We ran HSE on tetragonal As2BaGeSn (space group P42mc) and found that its ΔH_f is -0.6 eV per atom. When monoclinic ordered Hf0.5Ti0.5O2 (space group P2/c) is calculated with r²SCAN, the ΔH_f is -3.5 eV per atom. Measurements on HfTiO4 (orthorhombic alpha-PbO2 type, disordered, Pbcn) find a formation enthalpy of -2034 kJ/mol, or -3.513 eV/atom (powder, 298 K, oxide-melt solution calorimetry with tabulated oxide enthalpies). When tetragonal AlGeTc (space group P4/mmm) is calculated with r²SCAN, the ΔH_f is -0.4 eV per atom. We ran r²SCANh on tetragonal Cu2O8Sr5 (space group P4/mnc) and found that its ΔH_f is -2.1 eV per atom.